Calculated properties

According to PET-MAD-S 1.6 (machine-learned potential), rhombohedral ordered Ba<sub>0.5</sub>Sr<sub>0.5</sub>F (No. 166) has a mean atomic volume of 28 Å^3/atom.

According to HSE06, Fr2BaCl4 (I4/mmm) has a ΔE<sub>f</sub> of -2.3 eV per atom.

According to HSE06, monoclinic Mg<sub>5</sub>CdS<sub>6</sub> (No. 8) has a largest normal-mode wavenumber at the simulation cell's Brillouin-zone center of 346.4 cm^-1 and an energy of mixing ΔE<sub>mix</sub> (reference states: CdS and MgS, both in space group F-43m) of -0.170 meV atom⁻¹.

According to SevenNet-0 (machine-learned potential), trigonal NiPtSn<sub>2</sub> (No. 164) has a lowest optical phonon frequency at Γ (imaginary shown as negative) of 85.11 cm^-1.

At the B3PW91 level, HgO (P3221) (+1.6% uniaxial strain along [0001]) shows a calculated minimum direct energy gap of 3.145 eV.

At the PET-OMAD-S (machine-learned potential) level, monoclinic SnPbSi<sub>2</sub>O<sub>8</sub> (No. 12) shows a K<sub>0</sub> of 217 GPa.

According to LDA, hexagonal Ti<sub>4</sub>InO<sub>2</sub>S (No. 187) (remark: doubtful: the average over energy may be far from the value at the Fermi level itself, and can even change the other way) has a density of states within about 0.2 eV of the Fermi energy of 0.665 states/eV per atom.

At the HSE06 level, monoclinic MgGeN<sub>2</sub> (No. 8) shows a calculated VBM–CBM gap of 2.8 eV. When MgGeN2 (Pna21) is measured, the band gap is 4.28 eV (film, optical transmittance).

According to HSE06, tetragonal MnCo<sub>5</sub>Pd<sub>2</sub> (No. 139) has a mean atomic volume of 13 Å^3/atom.

At the vdW-DF-cx level, VAu5 (P2/m) (+1.5% biaxial strain in the (001) plane) shows a density of states within about 0.4 eV of the Fermi energy of 0.701 states/eV per atom and a maximum local spin moment of 2.317 Bohr magnetons.

At the PBEsol level, monoclinic Rb<sub>4</sub>HCl<sub>2</sub>Br (No. 10) (under uniaxial strain of +1% in the [100] direction, other dimensions fixed) (remark: without LO-TO splitting) shows an ω<sub>max</sub>(Γ) of 432 cm^-1.

At the PBEsol level, monoclinic ZnCu<sub>2</sub>GeTeSe<sub>3</sub> (No. 8) shows a lowest optical phonon frequency at Γ (imaginary shown as negative) of 56.48 cm^-1.

According to AM05, cubic CdSiF<sub>6</sub> (No. 225) has a mean atomic volume of 15 Å^3/atom.

According to r2SCANh, trigonal GeGaAsSe (No. 156) (cell parameters taken from GeGaAsS) has a calculated VBM–CBM gap of 1.1 eV.

At the LDA level, InGaSeTe (P3m1) (-1% biaxial strain in the (0001) plane) shows an E(ε) − E(0) of 1.599 meV atom⁻¹ and an average in-plane stress (tensile positive) of -0.810 GPa.

At the PBEsol+SOC level, cubic LaAlBr<sub>6</sub> (No. 225) (remark: without LO-TO splitting) shows an ω<sub>max</sub>(Γ) of 266 cm^-1.

According to HSE06, tetragonal InAl<sub>2</sub>NP<sub>2</sub> (No. 119) has a calculated VBM–CBM gap of 1.1 eV.

At the r²SCAN level, tetragonal EuCa<sub>3</sub>Zn<sub>2</sub> (No. 99) shows a magnetization M of 1.2 μB/atom.

At the rev-vdW-DF2 level, rhombohedral BaCaBiBr (No. 166) shows a mean atomic volume of 41 Å^3/atom.

At the vdW-DF-cx level, tetragonal LuScIn (No. 129) (remark: doubtful: it includes the strain energy of another functional's geometry) shows a ΔE<sub>f</sub> of -0.3 eV per atom.

According to PBEsol, cubic ordered Mg<sub>0.25</sub>Hg<sub>0.75</sub>S (No. 215) has a ΔE<sub>f</sub> of -0.5 eV per atom.

According to r²SCAN, orthorhombic HfPbGe<sub>2</sub>O<sub>8</sub> (No. 35) has an electron band mass of 0.26 mₑ.

According to rev-vdW-DF2, cubic NbVRe<sub>2</sub> (No. 225) has a density of states within about 0.2 eV of the Fermi energy of 0.405 states/eV per atom and a ⟨v<sub>F</sub>⟩ of 3.892 10⁵ m/s.

At the rVV10 level, In2Bi2Te5 (P-3m1) shows a mean atomic volume of 34 Å^3/atom.

According to PBEsol, orthorhombic KHSe (No. 40) has a low-frequency dielectric constant of 5.

According to HSE06, Ca2AuZn2 (Immm) has a lowest optical phonon frequency at Γ (imaginary shown as negative) of 55.86 cm^-1.

At the rSCAN level, wurtzite MgTe (under +3% shear between [11-20] and [0001]) shows a calculated minimum direct energy gap of 3.037 eV. In the lab, unstrained MgTe (β, wurtzite, P63mc) shows a band gap of 3.49 eV (direct).

According to r²SCAN, orthorhombic CrFePd<sub>8</sub>Au<sub>2</sub> (No. 69) (remark: not the ground state) has a magnetization M of 0.6 μB/atom.

At the r²SCAN level, Rh3Pd3Zn3InGa2 (Cmm2) (at 8 GPa) shows a lattice parameter along the a axis of 4.311 angstrom, a unit cell dimension b of 12.94 angstrom, a length of lattice vector c of 5.895 angstrom, a theoretical density of 10.89 g/cc, a mean NN distance of 2.563 angstrom and a shortest Ga–neighbor distance in the first coordination shell of 2.531 angstrom.

At the MACE-MPA-0 (machine-learned potential) level, cubic Cu<sub>3</sub>ZnO<sub>4</sub> (No. 215) shows a polycrystalline shear modulus in the Voigt-Reuss-Hill approximation of 12.64 GPa, an E<sub>Hill</sub> of 36.69 GPa, an elastic stiffness c11 of 128.2 GPa, an elastic stiffness c12 of 124.9 GPa, an elastic stiffness c44 of 34.47 GPa and a largest normal-mode wavenumber at the simulation cell's Brillouin-zone center of 428.2 cm^-1.

According to PBEsol, cubic ordered GaSb<sub>0.75</sub>P<sub>0.25</sub> (No. 215) (under uniaxial strain of -4.5% in the [111] direction, other dimensions fixed) (remark: without LO-TO splitting) has an ω<sub>max</sub>(Γ) of 340 cm^-1.

At the MS-B86bl level, KSbF6 (R-3) shows a directionally averaged hole effective mass (harmonic mean) of 4.948 mₑ.